compound, symmetry, theory, result, lab value
MnTe2, P-3m1, DFT-r2SCAN, largest atomic moment 3.69 μB; magnetisation 0.44 T; size of the spin polarisation at Fermi level 69 %; lead of parallel spins over the best other order 56 meV per magnetic atom, "MnTe2 (cubic, Pa-3): ordered moment 5 μB (for Mn, 4.2 K)"
PbHgBa, "P3m1, trigonal", DFT-r2SCAN, shear modulus 16 GPa; Young's modulus 41 GPa, -
TiTlCsO3, "P21/m, monoclinic", HSEsol, magnetic moment 0.00 μB per atom, -
FeLi2O3, "Cc, monoclinic", PBE+U, calculated least direct gap 0.78 eV, -
Sm2WSiO8, I-4m2, "a learned potential, quasi-harmonic to first order, on a structure that the potential relaxed and DFT didn't", mean linear thermal expansion at 300 K by a learned potential 1.3 10⁻⁶/K; mean linear thermal expansion from 300 to 1000 K by a learned potential 2.2 10⁻⁶/K; mean Grüneisen parameter at 300 K by a learned potential 0.24; thermal pressure coefficient at 300 K by a learned potential 0.54 MPa/K; thermal expansion along a at 300 K by a learned potential -1.9 10⁻⁶/K; thermal expansion along b at 300 K by a learned potential -1.9 10⁻⁶/K, -
HfTl2F6, "P-3m1, trigonal", r²SCAN0, volume 17.4 Å³ per atom, -
Co5H3, C2/m, DFT-PBE, largest atomic moment 1.42 μB; magnetisation 1.31 T; size of the spin polarisation at Fermi level 60 %; lead of parallel spins over the best other order 102 meV per magnetic atom, -
hexagonal YPdAl, P-62m, DFT-PBE, formation energy -0.88 eV per atom, -
PtPdNi4, "Amm2, orthorhombic", DFT-r2SCAN, largest atomic moment 0.95 μB; magnetisation 0.64 T; size of the spin polarisation at Fermi level 77 %, -
TaTl3Se4, "I-43m, cubic", r²SCAN+rVV10, density 7.55 g/cm³; cohesive energy 3.95 eV/atom, -
Al3Ni2La, "Cmcm, orthorhombic", DFT-r2SCAN, volume 16.8 Å³ per atom, volume 17.06 Å³/atom (diffraction)
PdCs2Br6, "P63mc, hexagonal", HSEsol, formation energy -1.12 eV per atom, -
LuLiO2, "I41/amd, tetragonal", r²SCAN+rVV10, density 7.62 g/cm³; energy above competing phases 7 meV/atom; cohesive energy 6.20 eV/atom, -
SnNa2F6, "P42/mnm, tetragonal", DFT-r2SCAN, formation energy -2.94 eV per atom, -
Pt3PrB, "P4mm, tetragonal", DFT-r2SCAN, density 14.78 g/cm³; energy above competing phases -35 meV/atom; states at Fermi level 0.12 per eV per atom, -
greigite (Fe3S4), Fd-3m, DFT-r2SCAN, magnetic moment 0.57 μB per atom, "saturation moment per atom 0.4843 μB (powder, 10 K, magnetometry)"